According to DFT-r2SCAN, GdIn(210) (P4/mmm, tetragonal) has a vacuum work function of 3.5 eV.

According to rev-vdW-DF2, the (0001) facet of iridium ditelluride (IrTe2) (P-3m1, trigonal) has a vacuum work function of 5.1 eV. Experiment gives IrTe2 (P-3m1) a work function of 5.3 eV (single crystal, (001) face, 298 K, photoemission secondary-electron edge).

At the DFT-r2SCAN level, BaZrTeO6 (P312, trigonal) (element: O, face: (1 1 0)) shows an E_f(V_O) at the surface of 0.59 eV.

At the the study of adsorption in HSE06+D4 (starting from r2SCAN's structures) level, ZrNb3C4(01-18) (R-3m, rhombohedral) shows an E_ads(H) from HSE06+D4 of -0.22 eV.

According to DFT-r2SCAN, the (010) surface of La2Pd2Ge (C2/c) has a vacuum work function of 3.0 eV.

According to DFT-r2SCAN, Ba2Pd8As(011) (Amm2, orthorhombic) has a surface energy σ of 1.2 J m⁻².

According to DFT-r2SCAN, HfNi2Si3 (I4/mmm) has a formation energy from the elements of -0.7 eV/atom.

According to r2SCAN+rVV10, Pd20Sb7(0001) (R-3, rhombohedral) has a vacuum work function of 4.7 eV.

According to the study of adsorption in HSE06+D4 (starting from r2SCAN's structures), the (100) surface of Pd5S2 (C2/c) (slab: large) has an E_ads(O) from HSE06+D4 of 1.82 eV.

According to DFT-r2SCAN, the N_i defect in Ni5B2 (C2/c, monoclinic) has a binding energy of a single interstitial N atom of -1.18 eV, a relaxation volume of one N interstitial of 6.8 Å3 and a change in total magnetization of the cell upon insertion of one N atom of 0.00 μ_B.

According to DFT (LDA), Ti3ON (R3c, rhombohedral) has a modulus of rigidity of 133 GPa and a Young's modulus of 339 GPa.

At the r2SCAN+rVV10 level, MgHg2S3 (Imm2, orthorhombic) shows a magnetic moment of 0.0 Bohr magnetons per atom.

At the DFT-r2SCAN level, Fe5Ni2(103) (I4/mmm, tetragonal) shows a surface energy σ of 2.6 J m⁻².

At the DFT-r2SCAN level, interstitial H in Ti8GeSi7 (P-1) shows a binding energy of a single interstitial H atom of -0.18 eV, a relaxation volume of one H interstitial of 0.9 Å3 and a change in total magnetization of the cell upon insertion of one H atom of 0.00 μ_B.

At the DFT-r2SCAN level, the (107) surface of PdCuZn3 (I4mm) shows a surface energy σ of 1.3 J m⁻².

At the DFT-r2SCAN level, Ti2GaN(10-10) (P63/mmc, hexagonal) shows a vacuum work function of 3.9 eV.